Simulation summary

Cd2Zn3O5 [C2]
functional: DFT-r2SCAN
computed least direct gap: 0.49 eV
lab value: Cd0.4Zn0.6O (alloy, wurtzite, P63mc): optical gap = 2.95 eV (direct, electrodeposited polycrystalline film, optical transmission)

rhombohedral zinc arsenide [R-3]
functional: DFT-r2SCAN
net moment: 0.00 μB/atom

tetragonal Mg₂FePdGe₂ [P4/nmm]
functional: DFT-r2SCAN
energy of formation: -0.28 eV/atom

TiMn2 [P63/mmc]
functional: DFT-PBEsol
net moment: 0.00 μB/atom

triclinic Fe₄Mo₂O₉ [P-1]
functional: r2SCAN+U, by a search for non-collinear orders
net moment with spins free to turn: 6.16 μB per formula unit

monoclinic Mg₂VSe₄F [Pm]
functional: r2SCAN+rVV10
volume: 19.3 Å³/atom

orthorhombic MnFe [Pmmn], (010)-oriented surface
functional: DFT-r2SCAN
work function: 4.12 eV

Ag4P3 [R-3]
functional: r2SCAN+rVV10
computed least direct gap: 0.32 eV

orthorhombic PtTi₂O₆ [Pnc2]
functional: DFT-r2SCAN
volume: 10.4 Å³/atom

trigonal Sb₃S₄ [P-3m1]
functional: r2SCAN+rVV10
energy of formation: -0.23 eV/atom

tetragonal Cs₂Ca₉S₉BrCl [P4/mmm]
functional: DFT-r2SCAN
energy of formation: -2.33 eV/atom

K2Mn7Fe4O20(OH)2 [P1]
functional: r2SCAN+U
shear modulus: 75.9 GPa
Young's modulus: 195 GPa

tetragonal Ba₂Fe₃CdAs₄ [P4/nmm], double counting: fixed, bands: r2scan, kelvin: 600
functional: r2SCAN+DMFT at 600 K with a fixed double counting, paramagnetic
paramagnet's gap by DMFT: 0.0 eV
mass enhancement by DMFT: 1.50
electronic heat capacity coefficient γ by DMFT, per formula unit: 15.1 mJ/(mol K²)
paramagnet's largest lasting local moment along one axis by DMFT: 0.38 μB
largest instantaneous local moment along one axis by DMFT: 1.83 μB

orthorhombic LaYFe₂Si₄ [Amm2]
functional: DFT-r2SCAN
density: 5.32 g/cm³
cohesive energy: 5.09 eV/atom
states at Fermi level: 0.37 per eV per atom

monoclinic SrMnTiN₃ [C2/m]
functional: DFT-r2SCAN
net moment: 0.00 μB/atom

tetragonal HfVMnC [I4mm]
functional: DFT-r2SCAN
bulk modulus: 151 GPa

orthorhombic germanium carbide [Pmma]
functional: r2SCAN+rVV10
net moment: 0.00 μB/atom

triclinic Ca₃SnO₄ [P-1]
functional: DFT-r2SCAN
energy of formation: -2.71 eV/atom

zeolite Li-A(BW) (LiAlSiO₄·H₂O)
functional: the RPA on the volume (on r2SCAN's orbitals)
volume by the RPA: 10.62 Å³ per atom
lab value: volume = 10.55 Å³/atom (diffraction)

Ba2Mn2O5 [C2], (110) surface
functional: DFT-r2SCAN
remark: may be polar
surface energy: 1.01 J/m2

tetragonal CrTiNb₈O₇ [P4/mmm]
functional: DFT-PBEsol
density: 7.45 g/cm³
energy above competing phases: 94 meV/atom
states at Fermi level: 0.61 per eV per atom

orthorhombic CuCo₃O₄ [Cmcm]
functional: r2SCAN+U
energy of formation: -1.11 eV/atom

rhombohedral LiBaLaTeO₆ [R3]
functional: DFT-HSE06
computed band gap: 5.31 eV

Cs2Au2CdBi2 [C2/m]
functional: DFT-r2SCAN
density: 6.25 g/cm³
energy above competing phases: 39 meV/atom
cohesive energy: 2.34 eV/atom

trigonal Sc₅S₆ [P-31c]
functional: r2SCAN+rVV10
volume: 19.4 Å³/atom

monoclinic NiIn₂O₅ [C2/m]
functional: r2SCAN+U
net moment: 0.00 μB/atom

tetragonal W₂FeB₂ [P4/mbm]
functional: DFT-r2SCAN
density: 14.06 g/cm³
cohesive energy: 6.97 eV/atom
states at Fermi level: 0.354 per eV per atom

half-Heusler magnesium silver antimonide
functional: r2SCAN+rVV10
shear modulus: 22 GPa
Young's modulus: 59 GPa
lab value: MgAgSb (I-4c2): Young's modulus = 55 GPa (polycrystal, nanostructure, indentation)

K2Na2VMo3O12 [P4mm], (111) surface
functional: DFT-r2SCAN
surface energy: 0.92 J/m2

tetragonal LiCoMnO₄ [P4₁22]
functional: r2SCAN+U
energy of formation: -1.82 eV/atom

alpha-iron(III) fluoride
functional: r2SCAN+U
shear modulus: 37 GPa
Young's modulus: 73 GPa

trigonal ScTi₄P₅ [P-3m1]
functional: r2SCAN+rVV10
density: 4.07 g/cm³
energy above competing phases: 22 meV/atom
cohesive energy: 5.55 eV/atom
states at Fermi level: 0.41 per eV per atom